Calculated properties

PW91 predicts that AlN [F-43m] (-2% biaxial strain in the (111) plane) (remark: without LO-TO splitting) has a top optical phonon of 675 cm⁻¹. When AlN (F-43m) is measured, the highest zone-centre phonon is 646 cm⁻¹ (film, infrared spectroscopic ellipsometry).
DFT-LDA predicts that ScYN2 [#123] (remark: without LO-TO splitting) has a top optical phonon of 542 cm⁻¹.
r2SCAN meta-GGA gives CdHgZn2S4 [#156] (remark: without LO-TO splitting) a top optical phonon of 336 cm⁻¹.
rigid-ion Morse (force field) predicts that BaSrZr2O6 [#121] (remark: without LO-TO splitting) has a top optical phonon of 943 cm⁻¹.